Within DFT (PBEsol), a (100)-oriented surface of CdBe4Se5 (No. 119) (slab thickness = 3.7 Å) is found to have a conduction band minimum below the vacuum level of 3.03 eV.
A (11-20)-oriented surface of rhombohedral germanium(II) telluride (slab thickness = 8.4 Å) was studied in RPBE, where its conduction band minimum below the vacuum level equals 3.94 eV. Experimentally, GeTe (R3m) has an electron affinity of 4.2 eV (2e+20 carriers per cm³, from Al-Al2O3-GeTe junction, tunnelling).
A (001)-oriented surface of B1 lithium hydride (slab thickness = 4.0 Å) was studied in PBEsol+D3(BJ), where its conduction band minimum below the vacuum level equals 1.10 eV.
A sheet of InS (P63/mmc) (1 layer) was studied in PBE0@PBE, where its conduction band minimum below the vacuum level equals 3.88 eV.
Within DFT (PBE), the (001) surface of rutile HfO2 (P42/mnm) (4.8 Å film) is found to have a conduction band minimum below the vacuum level of 2.28 eV. Experimentally, HfO2 (phase not stated) has an electron affinity of 2.7 eV.
Within PBEsol+D3(BJ), the (010) surface of InAl3As4 (Cm) (10.2 Å film) is found to have a conduction band minimum below the vacuum level of 4.49 eV.
Within DFT (PBEsol), a (100)-oriented surface of HfSnO4 (No. 65) (slab thickness = 6.8 Å) is found to have a conduction band minimum below the vacuum level of 5.91 eV.
A 2D slab of SnGeSeTe (No. 26) (layer count 2) was studied in rev-vdW-DF2 (remark: doubtful), where its conduction band minimum below the vacuum level equals 3.69 eV.
Within DFT-LDA, a (001)-oriented surface of calcium dicarbide (CaC2) (No. 139) (slab thickness = 15.8 Å) is found to have a conduction band minimum below the vacuum level of 4.80 eV.
A (001)-oriented surface of scheelite zirconium orthogermanate (slab thickness = 5.3 Å) was studied in DFT (PBE), where its conduction band minimum below the vacuum level equals 3.94 eV.
Within HSE06@PBE, a (001)-oriented surface of SrCaSi (No. 62) (slab thickness = 18.0 Å) is found to have a conduction band minimum below the vacuum level of 2.02 eV.
Within DFT (PBEsol), a (010)-oriented surface of gudmundite (FeSbS) (slab thickness = 5.8 Å) (remark: doubtful) is found to have a conduction band minimum below the vacuum level of 4.72 eV.
Within DFT (PBEsol), a (11-20) film of RbSrCO3F (about 8 Å thick, with Se for the outermost O) is found to have a conduction band minimum below the vacuum level of 2.25 eV.
Within DFT-LDA, a (001)-oriented surface of rock-salt muriate of potash (No. 225) (slab thickness = 15.6 Å) is found to have a conduction band minimum below the vacuum level of 1.40 eV. When KCl (Fm-3m) is measured, the electron affinity is 0.6 eV (published photoelectric threshold minus luminescence-excitation gap).
Within DFT-LDA, a 2D slab of GeBiSbTe4 (No. 8) (1 monolayer) (remark: doubtful) is found to have a conduction band minimum below the vacuum level of 5.05 eV.
A 2D slab of WSSe (No. 6) (layer count 2) was studied in DFT (PBE) (remark: doubtful), where its conduction band minimum below the vacuum level equals 3.69 eV.